Computed values

Crystal, Space group, Case, Method, Calculated energy band gap [eV], lab value
4H-SnS2, -, sheared by +2.25% between the [1-100] and [11-20] axes, DFT-LDA, 1.1, "unstrained SnS2 (4-layer polytype, P63mc): band gap = 2.22 eV (optical absorption)"
CdTi4C2P, "P-6m2, #187", lattice fixed to that of Ti4InC2P, HSE06 hybrid DFT, 0.0, -
ZrPd2Au, I4/mmm, at 10 GPa, WC, 0.0, -
SnIn2Sr3Ge, "Imm2, #44", lattice fixed to that of Sr3Al2SnGe, HSE06 hybrid DFT, 0.0, -
Ti2NbHfN4, "Cmmm, #65", -, HSE06 hybrid DFT, 0.0, -
HgPt4Cd3, "I4/mmm, #139", -, optB88-vdW, 0.0, -
Zr2Pt2Se7Te, P3m1, +1.5% uniaxial strain along [1-100], optB86b-vdW, 0.0, -
CoPSe, P213, -, HSEsol, 1.7, -